Calculated properties

Calculations on bismuth gallium oxide (Bi2Ga4O9) [Pbam] with AM05 yield an elastic stiffness constant C33 of 199 GPa, an elastic stiffness constant C44 of 61.5 GPa and an elastic stiffness constant C66 of 69.9 GPa.
Calculations on cerussite (PbCO3) [Pnma] with HSE06, corrected for spin-orbit coupling yield a calculated band gap of 4.60 eV. As measured, it has a band gap of 4.4 eV.
Calculations on matlockite-type PbBrF with r2SCAN+D3 yield an incompressibility of 46 GPa.
With DFT (r2SCAN), we obtain for wolframite-type WZnO4 a longitudinal velocity of sound of 5.48 km s⁻¹, a speed of sound (shear) of 2.67 km s⁻¹ and a θD of 398 K.
Calculations on diaspore (AlO2H) with hybrid DFT (HSE06) yield a calculated band gap of 7.67 eV.
With r2SCAN+D4, we obtain for CeTl2P2S7 [P21/c] a calculated band gap of 0.94 eV.
Calculations on Sn2Ta2O7 [Fd-3m] with optB86b-vdW yield an a of 10.657 Å. In the lab, it shows a = 10.48 Å (pyrochlore).
Calculations on EuB6 [Pm-3m] with vdW-DF3-opt2 yield an elastic stiffness constant C33 of 448 GPa, an elastic stiffness constant C44 of 65.1 GPa and an elastic stiffness constant C66 of 65.1 GPa. Measurements on it find a C44 of 60 GPa (single crystal, 200 K, ultrasonic).
Calculations on wolframite-type MgWO4 [P2/c] with RPBE yield a static dielectric constant ε0 of 15.7. In the lab, it shows a static permittivity of 18 (298 K, component eps11, 5-500 kHz).
Calculations on Co2TiGa [Fm-3m] with revPBE yield a local spin moment on Co of 0.65 Bohr magnetons.
Calculations on B1 KF (geometry: r2SCAN) with r2SCAN with independent particles and HSE06's gap, where absorption reaches 1 per μm yield a calculated Eg (optical) of 8.27 eV. When KF (Fm-3m) is measured, the band gap is 11.0 eV (NaCl structure, approximate value).
Calculations on LiBO2 [P21/c] with r2SCAN+D3 yield an enthalpy of formation of -2.57 eV/atom. When it is measured, the formation enthalpy is -243.4 kcal/mol (298 K, solution calorimetry).
With vdW-DF2, we obtain for delafossite InAgO2 an enthalpy of formation of -1.24 eV/atom.
Calculations on intermetallic CeRh3 [Pm-3m] with HSEsol yield an a of 3.972 Å. Experimentally, it has a = 4.023 Å (diffraction).
With MS2, we obtain for intermetallic Fe2MnGa [Fm-3m] a local spin moment on Fe of 1.22 Bohr magnetons and a local spin moment on Mn of 2.11 Bohr magnetons.
With r2SCANh, we obtain for Li2SO4·H2O [P21] an enthalpy of formation of -1.76 eV/atom. Experiment gives Li2SO4·H2O (P21) a formation enthalpy of -1736 kJ/mol for Li2H2SO5 (298.15 K, National Bureau of Standards evaluation of thermochemical measurements).
Calculations on H4B2O4 [P21/c] with r2SCAN+rVV10 yield a calculated band gap of 5.17 eV.
With BLYP, we obtain for NaCl-type CsH a modulus of elasticity in shear (isotropic) of 6.31 GPa, an E_iso of 15.1 GPa, a Poisson's ratio of a randomly oriented polycrystal of 0.192, an elastic stiffness constant C11 of 17.0 GPa, an elastic stiffness constant C12 of 3.8 GPa and an elastic stiffness constant C13 of 3.8 GPa.
With AM05, we obtain for CsCl-type FeTi an incompressibility of 210 GPa.
With DFT (r2SCAN), we obtain for tetragonal CsAuCl3 perovskite [I4/mmm] an enthalpy of formation of -1.26 eV/atom.
Calculations on AlB2-type MnB2 with MS2 yield a longitudinal velocity of sound of 8.97 km s⁻¹, a speed of sound (shear) of 5.62 km s⁻¹ and a θD of 919 K. Experiment gives it a Debye temperature of 630 K (calorimetric, low temperature, acoustic modes only convention, low-temperature heat capacity).
Calculations on marcasite-type OsSb2 with r2SCAN-L yield an a of 5.990 Å, a lattice parameter b of 6.757 Å and a c-axis length of 3.265 Å. Measurements on it find a = 5.938, b = 6.696, c = 3.204 Å (298 K, diffraction, on the paper's own axes).
Calculations on geikielite (TiMgO3) [R-3] with DFT (PBE) (remark: the highest of several in any direction) yield a zone-center LO phonon frequency of 778 cm^-1.
Calculations on C15 Fe2Gd with DFT (PBE) yield an enthalpy of formation of -0.07 eV/atom. Experiment gives it a formation enthalpy of -34.79 kJ/mol (298 K, solution calorimetry in molten Al).
With r2SCAN+rVV10, we obtain for intermetallic HfRh3 [Pm-3m] a longitudinal velocity of sound of 5.57 km s⁻¹, a speed of sound (shear) of 3.10 km s⁻¹ and a θD of 415 K. When it is measured, the Debye temperature is 400 K (Cu3Au type, calorimetric, annealed 3 h at 1700 °C, low-temperature specific heat).
With r2SCAN with independent particles and HSE06's gap, at 589 nm, we obtain for CaF2 [Fm-3m] (on the r2SCAN structure) a refr. index of 1.47 and a n_max − n_min of 0.000. In the lab, it shows a refractive index of 1.434 (fluorite, visible light). In the lab, CaF2 (Fm-3m) shows a size of the birefringence of 0.0025 (evaporated film, from columnar microstructure, optic axis normal to film).
Calculations on CaTe2O5 [P21/c] with HSEsol yield an ε_inf of 3.42.
Calculations on L21 AlHfPd2 with SCAN yield an a of 6.341 Å. When it is measured, a = 6.376 Å (L2_1 Heusler, polycrystal, powder XRD).
With DFT (PBE), we obtain for Fe2B2O5 [P-1] an a of 3.141 Å, a lattice parameter b of 6.542 Å, a c-axis length of 8.948 Å, a unit cell angle ∠(b, c) of 103.12 deg, an interaxial angle β of 88.62 deg and a lattice angle γ of 94.13 deg. As measured, it has a = 3.231, b = 6.157, c = 9.355 Å (single crystal, single-crystal diffraction, on the paper's own axes).
With optB86b-vdW, we obtain for zincblende BP a modulus of elasticity in shear (isotropic) of 162 GPa, an E_iso of 364 GPa, a Poisson's ratio of a randomly oriented polycrystal of 0.128, an elastic stiffness constant C11 of 339 GPa, an elastic stiffness constant C12 of 75.2 GPa and an elastic stiffness constant C13 of 75.2 GPa. In experiments on it, the shear modulus is 157 GPa (polycrystal, derived from nanoindentation modulus and X-ray bulk modulus), the Young's modulus is 324 GPa, the Poisson's ratio is 0.19, the C11 is 315 GPa (zincblende) and the C12 is 83 GPa (single crystal, picosecond interferometry at room temperature).
Calculations on B32 InLi with vdW-DF3-opt2 yield an a of 6.829 Å. In the lab, it shows a = 6.8 Å (B32).
Calculations on intermetallic GdPdBi [F-43m] with r2SCAN+D4 yield a local spin moment on Gd of 7.07 Bohr magnetons.